DFT results

compound  symmetry  method  volume per atom [Å³ per atom]  experiment
monoclinic Ba₆Sb₃P  No. 14  r2SCAN+rVV10  45.0  -
orthorhombic ErPtZn  No. 62  DFT-r2SCAN  18.8  -
cubic Fe₇Co  No. 229  DFT-r2SCAN  11.5  -
monoclinic K₃NaTl₂Br₆  No. 12  r2SCAN+rVV10  33.9  -
triclinic K₂ZnPu₃O₁₂  No. 2  r2SCAN+U  17.1  -
monoclinic Ba₆AsP₂Cl₃  No. 12  r2SCAN+rVV10  35.1  -
Zr₂PbC MAX phase  -  DFT-r2SCAN  18.7  -
C10H17BN4O5  P21  r2SCAN+rVV10  8.5  -
triclinic C₈H₁₄Cl₄CuN₄S₂  No. 2  r2SCAN+rVV10  12.0  -
YPd2Al4  Pnma  DFT-r2SCAN  17.3  -
monoclinic MgFeCl₅  No. 15  r2SCAN+U+rVV10  25.8  -
monoclinic La₄Ru₂Au  No. 9  DFT-r2SCAN  27.2  -
tetragonal La₂ZnP₄  No. 115  DFT-r2SCAN  21.8  -
tetragonal Sc₂Co₅InSi₂  No. 127  DFT-r2SCAN  13.8  -
trigonal RaNiIO₆  No. 149  DFT-r2SCAN  15.2  -
rhombohedral YPd₄Zn₃  No. 166  DFT-r2SCAN  16.0  -
rhombohedral V₃Ru₂Ga₂  No. 166  DFT-r2SCAN  13.6  -
ScNiC  P42/mmc  DFT-r2SCAN  13.0  -
triclinic silver lanthanum tungstate  No. 2  DFT-r2SCAN  13.8  -
tetragonal Mn₃NiAl₄  No. 123  DFT-r2SCAN  13.3  -
tetragonal Sr₂Ag₄AlSn₃  No. 115  DFT-r2SCAN  24.4  -
monoclinic Tl₃Pu₂TiS₆  No. 12  DFT-r2SCAN  25.4  -
monoclinic C₅H₉NOS  No. 14  r2SCAN+rVV10  9.7  volume = 10.31 Å³/atom (213 K, diffraction)
orthorhombic LaCu₆In₆  No. 71  DFT-r2SCAN  18.0  -